DFT results

| Crystal | Space group | Case | Theory | Result | expt. |
|---|---|---|---|---|---|
| monoclinic MoTiZr2S8 | P2/m | +2% uniaxial strain along [100], other dimensions held | rev-vdW-DF2 | computed band gap 0.0 eV | - |
| tetragonal LaSmSb2Te2 | P4mm | - | PBE | net magnetic moment 0.9 μB/atom | - |
| orthorhombic NbTaAsP | Imm2 | +2% uniaxial strain along [100] | PET-OMat-S (machine-learned potential) | energy relative to the unstrained cell 4.114 meV/atom; uniaxial stress, positive in tension 3.984 GPa | - |
| AlPO4 | I-4 | -1.2% uniaxial strain along [110] | AM05 | volume 15 Å³/atom | unstrained AlPO4 (P3121): volume 12.86 Å³/atom (diffraction) |
| cubic Si7Ge | P-43m | -2.4% biaxial strain in the (001) plane | r2SCAN | density 2.827 g/cm³; mean distance to the nearest neighbour 2.339 Å; shortest distance from Ge to its first shell of neighbours 2.366 Å; longest distance from Ge to its first shell of neighbours 2.366 Å; strain normal to the (001) plane 1.739 % | - |
| double perovskite strontium copper tungstate | - | -3% uniaxial strain along [100] | SevenNet-0 (machine-learned potential) | energy relative to the unstrained cell 5.231 meV/atom; uniaxial stress, positive in tension -4.360 GPa | - |
| orthorhombic Rb2S3 (dirubidium trisulfide) | Cmc21 | - | PBE | mean electron effective mass 0.66 m_e | - |
| NbW2Mo3 | Cmm2 | +3% biaxial strain in the (010) plane, other dimensions held | r²SCAN+rVV10 | density of states within about 0.2 eV of the Fermi level 0.485 states/eV per atom | - |